DFT results

1. hexagonal Ca1 Co2 Mg9 (space group No. 191), -1.6% uniaxial strain along [1-100]: DFT-PBE volume 22.4 Å³ per atom
2. Ga5P2As3 (space group I-4m2), -1% uniaxial strain along [100]: DFT-PBE volume 22.4 Å³ per atom
3. hexagonal Sn (space group No. 194): vdW-DF-C09 volume 35.6 Å³ per atom [experiment: Sn (I41/amd): volume 27.05 Å³/atom (diffraction)]
4. tetragonal C1 N2 Zr4 (space group No. 139): PET-OMat-S (machine-learned potential) volume 14.2 Å³ per atom
5. monoclinic Al3 Cu3 Ru4 (space group No. 12), +1.5% biaxial strain in the (001) plane: DFT (r2SCAN) volume 13.1 Å³ per atom
6. trigonal Mg<sub>3</sub>Sb<sub>2</sub>, -1% biaxial strain in the (10-10) plane: PW91 volume 26.6 Å³ per atom [experiment: unstrained Mg3Sb2 (P-3m1): volume 26.18 Å³/atom (diffraction)]
7. hexagonal S2 Sc1 Tl1 (space group No. 194): DFT (LDA) volume 21.5 Å³ per atom
8. ε-Ag<sub>3</sub>Sn, -1.5% biaxial strain in the (001) plane: PET-OMAD-S (machine-learned potential) volume 17.9 Å³ per atom [experiment: unstrained Ag3Sn (Pmmn): volume 18.49 Å³/atom (diffraction)]
9. hexagonal N8 Sc3 V3 (space group No. 174): DFT-PBE volume 14.7 Å³ per atom
10. rhombohedral ordered Cd<sub>0.5</sub>Hg<sub>0.5</sub>Se<sub>0.5</sub>Te<sub>0.5</sub> (space group No. 160): DFT-PBE volume 33.3 Å³ per atom
11. orthorhombic ordered Cd<sub>1.5</sub>Zn<sub>1.5</sub>CTe (space group No. 35), +1.2% biaxial strain in the (001) plane: PET-OMAD-S (machine-learned potential) volume 19.8 Å³ per atom
12. cubic K2 O4 Zn1 Zr1 (space group No. 216): DFT-PBE volume 22.5 Å³ per atom
13. monoclinic Hf1 S4 Sn1 (space group No. 11): DFT (r2SCAN) volume 21.3 Å³ per atom
14. tetragonal ordered Ta<sub>0.5</sub>Nb<sub>0.5</sub>Ir (space group No. 123), -1.6% biaxial strain in the (001) plane: DFT-PBEsol volume 15.3 Å³ per atom
15. orthorhombic ordered TiV<sub>2</sub>Ta<sub>0.5</sub>Nb<sub>0.5</sub>Si<sub>4</sub> (space group No. 38), -2.4% uniaxial strain along [100]: DFT (r2SCAN) (remark: doubtful: it relaxed to a cell whose proportions differ from the given one's by over 8%) volume 14.1 Å³ per atom
16. cubic Hf1 Mg1 O6 Sr1 Ti1 (space group No. 216): DFT-PBEsol volume 12.4 Å³ per atom
17. tetragonal In2 Te5 (space group No. 87): LAK volume 39.2 Å³ per atom [experiment: In2 Te5 (C2/c): volume 35.19 Å³/atom (diffraction)]
18. trigonal Al2 Cu1 Pt1 (space group No. 164): PET-OMAD-S (machine-learned potential) volume 15.9 Å³ per atom
19. orthorhombic ordered Mg<sub>0.5</sub>Zn<sub>0.5</sub>O (space group No. 31), -1% biaxial strain in the (001) plane: DFT-PBEsol volume 11.7 Å³ per atom
20. hexagonal Ga2 N1 P1 (space group No. 187): rev-vdW-DF2 volume 17.9 Å³ per atom
21. simple cubic Sb: DFT-PBE volume 30.2 Å³ per atom [experiment: volume 31.55 Å³/atom (diffraction)]
22. rhombohedral Re1 W1 (space group No. 166), at 16 GPa: DFT (LDA) volume 14.4 Å³ per atom
23. orthorhombic Pd1 Pt1 Si2 (space group No. 31): PET-MAD-S 1.6 (machine-learned potential) volume 14.9 Å³ per atom
24. orthorhombic Nb2 O8 Ti1 V1 (space group No. 35): PET-OMat-S (machine-learned potential) volume 11.7 Å³ per atom